We ran PET-OMAD-S (machine-learned potential) on a neutral Cu interstitial in trigonal Te [P3121] (27-atom cell, from the pure elements) (remark: doubtful: it includes the strain energy of another functional's geometry) and found that its energy of formation is 0.73 eV.
When zirconium titanium tungsten silicide (Zr2TiWSi8) [C222] is calculated with DFT-PBE, the near-Fermi-level density of states (DOS, window half-width ≈ 0.4 eV) is 0.309 states/eV per atom.
We ran DFT-PBE on indium aluminum arsenide (In2AlAs3) [P3m1] and found that its lattice parameter a is 4.259 Å and its cell parameter along the c axis is 10.44 Å.
When a (11-20) slab of lanthanum aluminum germanide (LaAl2Ge2) [P-3m1] (6.5 Å slab) is calculated with DFT (LDA), the WF is 3.89 eV.
We ran DFT-PBE on the AlBN2(11-20) surface [P3m1] (5.7 Å slab) and found that its average distance from each atom to its closest neighbor is 1.586 Å, its height difference between the highest and lowest nuclei in the film is 4.995 Å and its shortest interatomic distance is 1.440 Å.
When In4Ga2Al3Sb3As6 [Cm] is calculated with PET-OMAD-S (machine-learned potential), the E_form is -0.19 eV/atom.
We ran DFT-PBEsol on the (001) surface of Fe4Co [I4/mmm] (21.1 Å film) and found that its average distance from each atom to its closest neighbor is 2.419 Å, its height difference between the highest and lowest nuclei in the film is 19.70 Å and its shortest interatomic distance is 2.414 Å.
When the rock-salt YN(001) surface (4.9 Å slab) is calculated with HSE06@PBE, the electron affinity is 1.85 eV.
We ran DFT-PBE on the In2GaAsSb2(010) surface [Imm2] (6.7 Å slab) and found that its average distance from each atom to its closest neighbor is 2.702 Å, its height difference between the highest and lowest nuclei in the film is 4.910 Å and its shortest interatomic distance is 2.674 Å.
When a (010) slab of calcium zirconium sulfide (CaZrS3) [Pnma] (3.7 Å slab) is calculated with HSE06@PBE, the computed lowest direct bandgap is 3.463 eV.
We ran PBE+D3(BJ) on AuBr [P42/ncm] and found that its lattice parameter a is 4.203 Å and its cell parameter along the c axis is 12.37 Å. In the lab, AuBr (P42/ncm) shows a = 4.296, c = 12.146 Å (diffraction).
When ordered Si2.5Ge0.5N4 [I-4] is calculated with HSEsol, the computed widest band gap in the vicinity of the Fermi level is 5.187 eV and the computed E_gap (HOMO-LUMO) is 5.187 eV.